Calculated properties

| formula | symmetry | case | method | cell volume per atom [Å³/atom] | observed |
|---|---|---|---|---|---|
| monoclinic Sr5Te4Se | C2/m, No. 12 | - | r2SCAN | 36.4 | - |
| C2H4Bi4 | Cc | - | PET-MAD-S 1.6+D3(BJ) (machine-learned potential) | 20.8 | - |
| orthorhombic magnesium tin oxide (MgSnO2) | Imma, No. 74 | - | rVV10 | 17.5 | - |
| hexagonal erbium titanium nitride (ErTi3N4) | P6_3/mmc, No. 194 | - | MACE-MPA-0 (machine-learned potential) | 10.5 | - |
| triclinic C6H10Cl4N4Pt | P-1, No. 2 | under 1.5 GPa | HSE06+D3 | 11.6 | C6H10Cl4N4Pt (P-1) at ambient pressure: volume 12.15 Å³/atom (293 K, diffraction) |
| LaAgTiO4 | P4/nmm | - | PET-OMAD-S (machine-learned potential) | 13.3 | volume 13.31 Å³/atom (diffraction) |
| magnesium metagermanate ilmenite | - | - | MACE-MPA-0+D3(BJ) (machine-learned potential) | 9.9 | volume 9.67 Å³/atom (diffraction) |
| rhombohedral magnesium cobalt nickel oxide (MgCoNi3O8) | R-3m, No. 166 | - | PBEsol | 10.0 | - |